1. rhombohedral CuScSeTe in R3m: B3PW91 calculated lowest direct bandgap 2.100 eV
2. monoclinic Ga₃SbSe₄Te₂ in Cm, +0.8% [100] uniaxial strain: GW (G0W0 from PBEsol) calculated lowest direct bandgap 1.834 eV
3. HgZn6Te7 in I-4m2: r²SCAN calculated lowest direct bandgap 1.265 eV
4. orthorhombic Ca₂O₄Pt in Cmmm, at 6 GPa: HSE06 calculated lowest direct bandgap 3.484 eV
5. tetragonal MgSe₂Zn in I-42d: PBE0 calculated lowest direct bandgap 3.676 eV
6. rhombohedral As₆Ga₆InSb in R3m, at 6 GPa: LAK calculated lowest direct bandgap 0.698 eV
7. rhombohedral CSi₅ in R32, ε_biax = +1% in the (0001) plane, all other strains zero: MS2 calculated lowest direct bandgap 1.353 eV
8. Y2Ag2ZrTiS8 in C2/m: SCAN0 calculated lowest direct bandgap 2.024 eV
9. anti-ReO3 tricopper nitride: LC-ωPBE calculated lowest direct bandgap 5.877 eV; vs experimental value: Cu3N (cubic anti-ReO3, Pm-3m): smallest direct gap 1.68 eV (film, 300 K, FTIR transmission and reflection)
10. GaAl3N2As2 in Cm, -0.5% biaxial strain in the (010) plane: TASK calculated lowest direct bandgap 1.069 eV
11. RbLiSnF6 in P312: r²SCAN calculated lowest direct bandgap 6.523 eV
12. rhombohedral BiLaO₆Sn₂ in R-3, +1.5% axial strain along [11-20] at fixed cross-section: PBEsol calculated lowest direct bandgap 1.285 eV